Computed values

Within GGA-PBE, the (100) surface of LaFeSi (P4/nmm) (8.1 Å film) (remark: doubtful) is found to have a calculated band-gap energy of 0.0 eV.
Within HSE06@PBE, the (10-10) surface of wurtzite GaAs (P63mc) (13.7 Å film) is found to have a calculated band-gap energy of 1.6 eV. Experiment gives bulk GaAs (F-43m) a band gap of 1.42 eV (300 K, bulk).
Within HSE06@PBE, the (11-20) surface of Tl3AsSe3 (R3m) (14.6 Å film) is found to have a calculated band-gap energy of 1.3 eV. Experimentally, bulk Tl3AsSe3 (R3m) has a band gap of 1.3 eV.
Within PBE0, Bi4O4TeSe (Cmmm, No. 65) is found to have a calculated band-gap energy of 1.3 eV.
Within revPBE, the (110) surface of AuCu2Al (Pmmm) (8.8 Å film) is found to have a calculated band-gap energy of 0.0 eV.
the MgSiN2(11-20) surface (P3m1, No. 156) (slab thickness = 6.2 Å) was studied in PBE0@PBE, where its calculated band-gap energy equals 3.9 eV. When bulk MgSiN2 (Pna21) is measured, the band gap is 5.6 eV (X-ray emission and absorption).
Within GW (G0W0@PBE), Sr3CaSe4 (Pm-3m, No. 221) is found to have a calculated band-gap energy of 3.4 eV.
ZrSn3S8 (P2/m, No. 10) was studied in DFT-LDA, where its calculated band-gap energy equals 0.4 eV.
Within HSEsol, the CdHgSeTe(11-20) surface (P3m1, No. 156) (slab thickness = 8.9 Å) is found to have a calculated band-gap energy of 1.7 eV.
Within HSEsol, Janus SnSSe is found to have a calculated band-gap energy of 1.4 eV. In the lab, SnSSe (alloy, P-3m1) shows a band gap of 1.59 eV (nanostructure, diffuse reflectance).
Within BLYP, the WMo4(100) surface (C2/m, No. 12) (slab thickness = 12.9 Å) is found to have a calculated band-gap energy of 0.0 eV.
the TiGeSi(010) surface (C2/c, No. 15) (slab thickness = 4.2 Å) was studied in GGA-PBEsol, where its calculated band-gap energy equals 0.0 eV.